| crystal | space group | case | functional | remark | calculated band gap [eV] | experimental value |
|---|---|---|---|---|---|---|
| CuCo3NbTa | R3m | (0001)-plane biaxial strain: +3% | HSE12s | - | 0.00 | - |
| TiZrS2Se2 | P3m1 | - | SCAN0 | - | 1.77 | - |
| Au2Ni3AgIn2 | C222 | - | GGA-PBEsol | - | 0.00 | - |
| MoTi2S5Se | Cm | - | LDA | - | 0.00 | - |
| AlGa2ScN4 | P-4m2 | (110)-plane biaxial strain: -1% | PBE0 | - | 4.24 | - |
| tellurium(IV) oxide | C2 | (100)-plane biaxial strain: +3% | HISS | - | 4.90 | unstrained TeO2 (amorphous): optical gap = 3.44 eV |
| Mo7Ta | P4/mmm | - | HSE06 | - | 0.00 | - |
| Hg3K3Rb3TeSe2 | Imm2 | - | HSE06 | - | 2.48 | - |
| TlRb2KCl6 | R-3 | - | HSE06 | - | 3.79 | - |
| AlRu3Ta2 | P4/mmm | - | HSE06 | - | 0.00 | - |
| PoTeSe4 | C2 | - | HSE06+D3(BJ) | - | 0.97 | - |
| Pd3TeSe5 | P3m1 | keeping the Pt3TeSe5 lattice | LDA | - | 0.00 | - |
| Hf2SnSe4Te2 | P3m1 | on the lattice of Hf2TiSe4Te2 | HSE06+D3(BJ) | - | 0.00 | - |
| AlSrSi | I4_1md | - | HSE06 | - | 0.00 | AlSrSi (phase not stated): band gap = 0 eV (a metal, no gap) |
| In2Al2PAsSb2 | Fmm2 | ε_[100] = -1%, uniaxial | HSEsol | - | 0.84 | - |
| hafnium(IV) oxide | Pmn2_1 | - | r2SCAN+D3(BJ)-ATM | - | 4.34 | HfO2 (phase not stated): band gap = 5.55 eV |
| HfZrAsP | P63mc | - | HSE06 | - | 0.00 | - |
| Cd5ZnSeS3Te2 | Cm | -1% biaxial strain in the (010) plane | HISS+SOC | - | 1.67 | - |
| CsS | P-6m2 | - | DD-RSH-CAM | - | 3.67 | - |
| BiCaBO4 | C2/m | - | HISS | - | 5.37 | - |
| HfZr2TiO8 | P-42m | +1% biaxial strain in the (100) plane, other dimensions held | GGA-PBEsol | - | 3.40 | - |
| 3R-tungsten(IV) sulfide | R3m | (0001)-plane biaxial strain: +2.4% | HSE06+D3(BJ) | - | 1.13 | unstrained WS2 (3R, R3m): optical gap = 2.07 eV |
| stannous iodide | C2/m | - | HSE06 | - | 2.17 | optical gap = 2.57 eV (the direct exciton band, at 13 K, by polarised reflectivity, on a single crystal) |
| tetragonal germanium monoarsenide | - | - | HSE06 | - | 0.00 | GeAs (monoclinic layered, C2/m): band gap = 0.8 eV (single crystal, 77 K, scanning tunnelling spectroscopy) |
| CuPt2Y | I4/mmm | - | HSE06 | - | 0.00 | - |
| Ga2PSb | Cm | - | r2SCANh | - | 1.13 | - |
| ordered Sc0.5Al0.5N | R3m | at 12 GPa | r²SCAN | - | 3.47 | - |
| Pt2ZrS2Se4 | P3m1 | applied [11-20]–[1-100] shear of +1.5% | HISS | doubtful | 0.28 | - |
| ordered Ga0.75Al0.25Sb | P3m1 | - | HSE06 | - | 0.76 | - |
| K3VSe4 | I-43m | on the lattice of Tl3VSe4 | rVV10 | - | 0.94 | - |
| ordered Mg0.6Zn0.1Cd0.3 | Cm | - | GGA-PBEsol | doubtful: it relaxed to a cell whose proportions differ from the given one's by over 8% | 0.00 | - |
| InScTe2 | R-3m | - | HSE06 | - | 0.00 | - |